DFT-PBE predicts that a (1 1 0)-oriented surface of zincblende gadolinium monoxide (5.7 Å film) (remark: not the ground state) has a maximum atom-resolved spin moment of 6.746 μ_B.
HSE06@PBE gives the (10-10) surface of 4H-SiC (space group P63mc) (8.0 Å film, hydrogen-capped) an E_vac − E_CBM of 1.87 eV.
TPSS predicts that PbZr2SnO8 (space group Cmm2) (remark: doubtful: it includes the strain energy of another functional's geometry) has a ΔH_mix relative to PbSn3O8 (Cmmm) and PbZr3O8 (Cmmm) of 20.58 meV per atom.
DFT-PBEsol gives a (1 0 0)-oriented surface of Al3NiRu (space group I4mm, no. 107) (10.7 Å film) a ⟨d_NN⟩ of 2.470 angstrom, a z_max − z_min of the slab's atomic positions of 9.523 angstrom and a smallest interatomic separation of 2.340 angstrom.
rev-vdW-DF2 predicts that the (110) surface of HfNiSi (space group F-43m) (10.1 Å film) (remark: doubtful: it includes the strain energy of another functional's geometry) has a specific surface energy of 2.61 J m⁻².
vdW-DF predicts that the (11-20) surface of PbSbAsO6 (space group P312) (5.2 Å film) has an ionization energy of 6.69 eV.
HSE06@PBE predicts that a neutral O interstitial in In2GaAlN4 (space group I-4) (32-atom cell) has a calculated largest gap near E_F of 1.875 eV and a calculated electronic gap between occupied and empty levels of 1.875 eV.
DFT-r2SCAN gives Pb3SSe4Sn2 (space group R3m, no. 160) (remark: doubtful: the gap is so narrow that the bands may be inverted) a conduction-band effective mass of 0.12 m_0.
SevenNet-0 (machine-learned potential) gives a neutral native O interstitial (O_i) in tetragonal barium titanium oxide (30-atom cell, from the pure elements) a defect formation enthalpy ΔH_f of 1.53 eV.
DFT-PBE predicts that O6SW (space group R-3, no. 148) has a B_0 of 125 GPa.
DFT-HSE06 predicts that a neutral O vacancy (V_O) (site 11 of 12) in AlGa6O12Sc (space group P1, no. 1) (40-atom cell) has a calculated largest gap near E_F of 2.949 eV and a calculated electronic gap between occupied and empty levels of 2.949 eV.
WC predicts that a (1 1 0)-oriented surface of cubic double perovskite BYNO (11.9 Å film) has an ionization energy of 5.02 eV.
DFT-PBE predicts that ordered Hf0.25Zr0.75O2 (space group P-4m2, no. 115) has an a-axis lattice constant of 3.616 angstrom and a c-axis lattice parameter of 10.54 angstrom.
DFT-PBEsol predicts that epsilon-dititanium nitride (space group P4_2/mnm, no. 136) has a mean atomic volume of 12.1 Å³/atom. In experiments on it, the volume is 12.37 Å³/atom (diffraction).
DFT-PBE predicts that a (1 0 0)-oriented surface of NbO4V (space group I-4m2, no. 119) (5.8 Å film) has a work function of 3.91 eV.
DFT (LDA) gives a (0 1 0)-oriented surface of ClCsFH (space group Ima2, no. 46) (10.3 Å film) (remark: doubtful: it includes the strain energy of another functional's geometry) a specific surface energy of 0.20 J m⁻².
DFT-PBEsol gives a slab cut parallel to the (001) plane of indium (about 11 Å thick, with Cu for the outermost In) (remark: doubtful) a thickness between the outermost atoms of 6.482 angstrom.
PBE0@PBE gives a neutral Si vacancy (V_Si) in low cristobalite (silicon dioxide) (24-atom cell) a calculated largest gap near E_F of 3.710 eV, a calculated electronic gap between occupied and empty levels of 2.900 eV, a total spin magnetic moment of the cell of 4 μ_B and a maximum atom-resolved spin moment of 0.566 μ_B. As measured, undoped SiO2 (amorphous, fused silica) has a band gap of 9.0 eV (298 K).
RPBE gives Cu3Au-type Ag3Au a B_0 of 80 GPa.
DFT-PBEsol predicts that AuCuSn2 (space group P-3m1, no. 164) has an E_form of -0.16 eV per atom.
PBEsol+D3(BJ) gives a sheet of In2TeSe (space group R3m) (1 layer) (remark: doubtful) an ionization energy of 5.31 eV.
DFT-PBEsol predicts that a substitutional Au impurity at the Co site (Au_Co) in CoNi (space group P-6m2, no. 187) (1 in 18) (remark: doubtful) has a substitutional energy of 0.83 eV.
r2SCAN+D4 predicts that a sheet of orthorhombic Sb2Se3 (space group Pnma) (1 layer) has a calculated direct gap E_g,dir of 1.082 eV. Measurements on bulk Sb2Se3 (Pnma) find a smallest direct gap of 1.22 eV.
DFT-r2SCAN predicts that ordered PtS0.5SeTe0.5 (space group Pm, no. 6) (remark: doubtful: it includes the strain energy of another functional's geometry) has an E_form of -0.40 eV per atom.
DFT-PBEsol predicts that a (11-20)-oriented surface of ordered GeS0.2Se0.4Te0.4 (space group R3m, no. 160) (6.0 Å film) has a specific surface energy of 0.42 J m⁻².
DFT-r2SCAN gives a (0 0 1)-oriented surface of face-centered cubic platinum (4.0 Å film) a near-Fermi-level density of states (DOS, window half-width ≈ 0.2 eV) of 1.864 states/eV per atom.
DFT (LDA) gives a substitutional Bi impurity at the Te site (Bi_Te) (site 1 of 3) in PtSeTe (space group Cm, no. 8) (1 in 9) (remark: doubtful: it includes the strain energy of another functional's geometry) a substitutional energy of 0.18 eV.
DFT-PBEsol gives a (1 0 0)-oriented surface of ordered Sn0.5Si0.5O2 (space group I-4, no. 82) (10.5 Å film) a ⟨d_NN⟩ of 1.696 angstrom, a z_max − z_min of the slab's atomic positions of 7.112 angstrom and a smallest interatomic separation of 1.611 angstrom.
DFT-PBEsol gives a neutral Ga-on-As antisite (site 3 of 3) in In2Ga2As3Sb (space group Pm) (32-atom cell, from the pure elements) (remark: doubtful: it includes the strain energy of another functional's geometry) a defect formation enthalpy ΔH_f of 1.58 eV.
DFT-PBE predicts that a neutral Al antisite on the Cd site (Al_Cd) in spinel cadmium aluminate (28-atom cell) has a calculated largest gap near E_F of 2.667 eV and a calculated electronic gap between occupied and empty levels of 0.000 eV.
PET-OMat-S (machine-learned potential) gives ordered Sn0.5Si0.125Ge0.375 (space group Cm, no. 8) a ΔH_mix relative to SnGe (Imm2) and SnSi (Imm2) of 6.353 meV per atom.
DFT-PBEsol gives Fe2PdPt (space group Cmmm, no. 65) a near-Fermi-level density of states (DOS, window half-width ≈ 0.4 eV) of 0.756 states/eV per atom, a spin polarization around the Fermi energy of -43.16 %, a Voigt–Reuss–Hill shear modulus of 98.31 GPa, a Hill Young's modulus E_H of 255.9 GPa, a maximum atom-resolved spin moment of 2.860 μ_B and a Poisson's ratio (Voigt–Reuss–Hill average) of 0.301.